Computed values

Calculations on Al4SiC4 (P63mc) (+2% uniaxial strain along [0001], other dimensions held) with MVS yield a computed band gap of 1.6 eV. As measured, unstrained Al4SiC4 (hexagonal, P63mc) has a band gap of 2.4 eV (single crystal, UV-Vis-NIR transmittance).
With r2SCANh, we obtain for Ge2Bi2S5 (P-3m1) a computed smallest direct gap of 1.139 eV and a median energy of the optical transitions of 3.285 eV.
Calculations on As<sub>4</sub>PbS<sub>8</sub> (F-43m) (P = 4.5 GPa) with TASK (remark: doubtful: so small a gap may close between the k-points) yield an onset of strong absorption (10 per μm) of 1.336 eV, a reflectance at 589 nm of 30.36 %, a refractive index at 589 nm of 3.404, an extinction coefficient at 589 nm of 0.396, a refractive index at 193 nm of 1.413 and an extinction coefficient at 193 nm of 2.241.
With DFT (PBEsol), we obtain for Sn<sub>9</sub>Ge<sub>3</sub>Si<sub>8</sub> (C2) (-1% [001] uniaxial strain) a volume of 26 Å³/atom.
With DFT (r2SCAN), we obtain for Rb<sub>3</sub>NbO<sub>8</sub> (I-42m) a volume of 17 Å³/atom.
With DFT (PBEsol), we obtain for Mg<sub>3</sub>HgS<sub>2</sub>Se<sub>2</sub> (R3m) a formation energy of -1.0 eV/atom.
Calculations on FeRu<sub>3</sub>Al<sub>12</sub> (Amm2) (biaxially strained by -1.5% in the (001) plane) with DFT (r2SCAN) yield a volume of 16 Å³/atom.
With DFT (PBEsol), we obtain for CaInSeS (R3m) a formation energy of -1.1 eV/atom.
With DFT (r2SCAN), we obtain for In<sub>2</sub>Ge (Fm-3m) a lowest optical phonon at the zone centre (negative if imaginary) of 96.95 cm⁻¹.
Calculations on NaLiZnTe<sub>2</sub> (I-4m2) with DFT (r2SCAN) yield a mean electron effective mass of 0.17 m_e.
Calculations on Zr2Sn2S7Se (Cm) with DFT (PBEsol) (remark: doubtful: the gap is so narrow that the bands may be inverted) yield a hole mass (harmonic mean over directions) of 0.396 m_e.
With DFT (r2SCAN), we obtain for Ag<sub>2</sub>PdO<sub>2</sub> (Immm) (biaxially strained by +2% in the (010) plane) (remark: without LO-TO splitting) a highest zone-center phonon frequency of 471 cm-1.
Calculations on LaFI2 (R3m) with RPA@r2SCAN yield a formation energy of -2.7 eV/atom.
Calculations on Si<sub>2</sub>CGe (C2/m) with BLYP (remark: doubtful: a label or description may not fit the structure that was computed) yield a volume of 18 Å³/atom.
Calculations on Cu3PSe4 (Pmn21) (+1% uniaxial strain along [100]) with SevenNet-l3i5 (machine-learned potential) yield a volume of 21 Å³/atom. When unstrained Cu3PSe4 (Pmn21) is measured, the volume is 20.45 Å³/atom (diffraction).
Calculations on MoS3 (Pnma) (+1.2% biaxial strain in the (001) plane) with rev-vdW-DF2 yield a hole mass (harmonic mean over directions) of 1.015 m_e, an energy relative to the unstrained cell of 1.064 meV/atom and a mean in-plane stress, positive in tension of 0.714 GPa.
Calculations on TiCo8 (I4/mmm) (-1.6% uniaxial strain along [001]) with PBEsol+DMFT yield a largest lasting moment of a d shell in the paramagnet of 0.544 μB, a largest instantaneous moment of a d shell of 1.610 μB and a mass enhancement of the quasiparticles of 1.863.
Calculations on ZrAgSn (P-62m) with hybrid DFT (HSE06) (remark: without LO-TO splitting) yield a highest zone-center phonon frequency of 180 cm-1.
Calculations on La<sub>6</sub>CoSn<sub>2</sub> (P-62m) ((0001) biaxial strain, ε<sub>∥</sub> = +1.5%, ε<sub>⊥</sub> = 0) with r2SCAN+rVV10 yield a density of states within about 0.2 eV of the Fermi level of 1.266 states/eV per atom, an energy relative to the unstrained cell of 4.780 meV/atom and a mean in-plane stress, positive in tension of 1.609 GPa.
Calculations on V<sub>2</sub>NbGe<sub>2</sub> (P4/mbm) with DFT (r2SCAN) yield a density of states within about 0.2 eV of the Fermi level of 0.797 states/eV per atom.
With DFT-LDA, we obtain for CdMg2ZnTe4 (Pmm2) a volume of 32 Å³/atom.
Calculations on C<sub>26</sub>H<sub>16</sub>S<sub>2</sub> (P2<sub>1</sub>/c) with rVV10 yield a volume of 10 Å³/atom. As measured, it has a volume of 10.39 Å³/atom (173 K, diffraction).
Calculations on Ni<sub>2</sub>Al<sub>3</sub> (I4/mmm) (-1.2% [100] uniaxial strain) with N12 yield a density of states within about 0.2 eV of the Fermi level of 0.254 states/eV per atom, an energy relative to the unstrained cell of 0.625 meV/atom and a uniaxial stress, positive in tension of -1.623 GPa.
Calculations on PtZn<sub>2</sub>Ga (P6<sub>3</sub>/mmc) with DFT (r2SCAN) yield a formation energy of -0.5 eV/atom.